First-principles data

LiReO2F4 in C2221 by DFT-r2SCAN → volume 15.0 Å³ per atom
Sr2CoUO6 in P21/c by r2SCAN+U → net magnetic moment 0.00 μB per atom
Li2ZnB2O5 in P21 by DFT-HSE06 → theoretical least direct gap 6.52 eV, density 3.77 g/cm³, energy above competing phases 36 meV/atom
PCl₆I in P4̄2₁m by r2SCAN+rVV10 → theoretical least direct gap 2.51 eV
NbTe₂ (niobium(IV) telluride) in P3̄m1 by r2SCAN+D4 → volume 28.2 Å³ per atom [experiment: NbTe2 (C2/m): volume = 26.20 Å³/atom (diffraction)]
AgSbTe2 in Fd-3m by DFT-PBE → net magnetic moment 0.00 μB per atom
WCrO₄ in I4₁md by r2SCAN+U → formation energy -2.25 eV per atom
PtNa₂As in Cmcm by r2SCAN+rVV10 → density 6.34 g/cm³, energy above competing phases 33 meV/atom, cohesive energy 3.40 eV/atom, states at Fermi level 0.52 per eV per atom
tetragonal dicopper sulfide by DFT-r2SCAN → mass that the first step gives off as S 20.1 %
Sn₂RbCs in C2/c by DFT-HSE06 → theoretical least direct gap 1.49 eV
LiFeO₂ (lithium iron dioxide) in Pmc2₁, transition: Néel by r2SCAN+U fit to orders → mean-field Néel temperature by the fit to orders 1005 K, Curie-Weiss temperature by the fit to orders -1043 K, magnon bandwidth by the fit to orders 104 meV, magnon speed by the fit to orders 36.6 km/s
La₄SbTe₇ in P4̄m2 by DFT-r2SCAN → shear modulus 30 GPa, Young's modulus 76 GPa
Tl₂S (dithallium sulfide) in P3̄m1 by vdW-DF-cx → net magnetic moment 0.00 μB per atom
KClO₄ (perchlorate of potash) in I4₁/amd by DFT-PBE → formation energy -0.61 eV per atom [experiment: KClO4 (Pnma): formation enthalpy = -432.8 kJ/mol (298.15 K)]
Co₄Cr₃N₂ in P6₃/mmc by DFT-PBE → largest atomic moment 1.72 μB, magnetisation 0.68 T, size of the spin polarisation at Fermi level 2 %, lead of parallel spins over the best other order 1 meV per magnetic atom
Ta₂Hf₂Sr₂O₁₁ in P2₁/m by DFT-HSE06 → theoretical band gap 5.04 eV
Cd₄Pd in Im3̄m by DFT-r2SCAN → formation energy -0.18 eV per atom
ScHfTe2 in P63/mmc by DFT-r2SCAN → bulk modulus 87 GPa
MgMo₂O₇ (magnesium dimolybdate) in P4₂/m by DFT-r2SCAN → density 1.53 g/cm³, energy above competing phases 121 meV/atom, cohesive energy 5.49 eV/atom
LaRb₃Br₆ in R3̄ by r2SCAN0 → volume 46.2 Å³ per atom
Tl₃CsF₄ in Pm by DFT-r2SCAN → density 7.13 g/cm³, energy above competing phases 6 meV/atom
Os₇Lu₄Ge₆ in Im3̄m by DFT-r2SCAN → largest atomic moment 0.21 μB, magnetisation 0.06 T, size of the spin polarisation at Fermi level 13 %, lead of parallel spins over the best other order 1 meV per magnetic atom
Bi₄Zn₂Y₂Sr in P6₃/mmc by DFT-r2SCAN → density 7.40 g/cm³, energy above competing phases 106 meV/atom, cohesive energy 3.10 eV/atom, states at Fermi level 0.07 per eV per atom
TiCu₂Cs₂Se₄ in P4₂/mcm by HSEsol → formation energy -1.14 eV per atom
FeYH₃ in Pm3̄m by DFT-PBE → formation energy -0.41 eV per atom
Ir₃ScB in Pm3̄m by DFT-r2SCAN → net magnetic moment 0.00 μB per atom
InCd₃RbO₅ in P2/m by DFT-HSE06 → theoretical least direct gap 1.44 eV
Sr₃BaSiI₄ in C2/m by DFT-r2SCAN → volume 43.9 Å³ per atom
V₂GaCl₇ in R3̄ by r2SCAN+rVV10 → density 2.95 g/cm³, energy above competing phases 34 meV/atom, cohesive energy 3.79 eV/atom
TiMgH₄ in P4/mmm by DFT-r2SCAN → density 2.64 g/cm³, cohesive energy 2.98 eV/atom, states at Fermi level 0.008 per eV per atom
LiCdP in P-3m1 by DFT-r2SCAN → volume 18.8 Å³ per atom
PaNaF₆ in P4₂/m by r2SCAN+rVV10 → density 5.61 g/cm³, energy above competing phases -49 meV/atom, cohesive energy 5.53 eV/atom